First-principles data

1. Pb₄S₃Se in R3̄m, No. 166, neutral Se_{S} center (site 1 of 2), 32-atom supercell: PBEsol mean outward relaxation of the nearest neighbours around the defect 0.052 Å, maximum host-atom displacement Δr_max 0.064 Å
2. Li4SiCPN3 in Amm2: PET-OMat-S (machine-learned potential) ΔEf -0.40 eV atom⁻¹
3. Bi₂As₂S₃Te₃, 2D sheet: LDA (remark: doubtful) CBM depth below vacuum 5.40 eV
4. 1T-HfSe₂ in P3̄m1, No. 164: MS2 calculated bandgap energy 0.39 eV [experiment: band gap = 1.13 eV (CdI2 type, indirect, optical absorption)]
5. PbSrF₄ in R3̄m, No. 166: PBEsol elastic modulus C13 57.97 GPa, elastic modulus C33 111.2 GPa, elastic modulus C44 30.52 GPa, polycrystalline Poisson's ratio ν (Hill average) 0.331, speed of sound (longitudinal, polycrystalline) 4.278 km s⁻¹, vt (polycrystal) 2.148 km s⁻¹
6. SnPb₂Cs₄GeI₁₂ in Pm, No. 6: SevenNet-0 (machine-learned potential) highest phonon frequency at q = 0 for the cell used in the calculation 132.9 cm⁻¹, alloy formation enthalpy from the Pmc21 parent compounds Cs₂PbSnI₆ and Cs₂PbGeI₆ 0.603 meV per atom
7. (0 0 1)-oriented MgNaAs surface in P4/nmm, No. 129, 7.2 Å thick film: HSE03 CBM depth below vacuum 1.76 eV
8. (1 1 0)-oriented PdPtFe₂ surface in Pmmm, No. 47, 6.5 Å thick film: PBE net magnetization 1.70 Bohr magnetons per atom
9. MgCu2-type Al₂Lu, Ca_{Lu} center, 1 of 8 replaced: r²SCAN substitutional energy 0.76 eV
10. sulphotsumoite (Bi₃Te₂S): PBE+D3(BJ) a 4.320 Å, c-axis length 23.20 Å [experiment: a = 4.316, c = 23.43 Å (sulphotsumoite)]
11. A15 Nb3Pt in Pm-3n, neutral Nb vacancy, 32-atom cell, Nb-rich: PBEsol formation enthalpy 2.43 eV
12. (1 1 0)-oriented InYN₂ surface in P4/mmm, No. 123, 7.2 Å thick film: PBEsol (remark: doubtful: the k-mesh, or the interpolation on it, may be too coarse) DOS(EF) 0.079 states/eV per atom
13. (1 1 0)-oriented ReHfS₂Te₂ surface in Imm2, No. 44, 5.3 Å thick film: WC E_vac − E_VBM 5.04 eV
14. (0 0 1)-oriented Fe surface in Fm3̄m, No. 225, 8.5 Å thick film: PBEsol (remark: doubtful) vacuum work function 5.03 eV [experiment: Fe (Im-3m): work function = 4.67 eV ((001) face)]
15. GeSiO₄ in P2₁/c, No. 14: PBEsol+D3 (remark: doubtful: it includes the strain energy of another functional's geometry) ΔEf -2.24 eV atom⁻¹
16. costibite (CoSbS): LDA density of states within about 0.2 eV of the Fermi energy 0.200 states/eV per atom
17. SnTiO₄ in P6₃mc, No. 186: LDA+U (remark: doubtful: it includes the strain energy of another functional's geometry) alloy formation enthalpy from the P63/mmc parent compounds TiO₂ and SnO₂ -33.03 meV per atom
18. (1 1 0)-oriented SnPdTh surface in F4̄3m, No. 216, 9.5 Å thick film: HSE06 calculated minimum direct band gap 0.475 eV
19. GaAlNAs in Pm: PBEsol a 5.796 Å, unit-cell edge length b 3.556 Å, c-axis length 6.192 Å, cell angle beta (conventional cell) 90.65 °
20. (0 0 1)-oriented GaScO₃ surface in Pnma, No. 62, 5.0 Å thick film: MACE-MPA-0 (machine-learned potential) surface formation energy 1.35 J/m^2
21. W2Mo2S7Te in P3m1, As substituting for S (site 5 of 7), 1 in 21: HSEsol calculated E_LUMO − E_HOMO 0.000 eV
22. InSc₅N₆ in C2/m, No. 12: LDA (remark: doubtful: the gap is so narrow that the bands may be inverted) me* 0.24 m_0
23. Ge3C in P3m1, (11-20) surface, 5.4 Å film: PET-OMat-S (machine-learned potential) surface formation energy 0.46 J/m^2
24. SnSi₅C₄Ge₂ in P3m1, No. 156, B_{C} center (site 4 of 4), 1 of 12 replaced: PET-OMat-S (machine-learned potential) substitutional energy -0.35 eV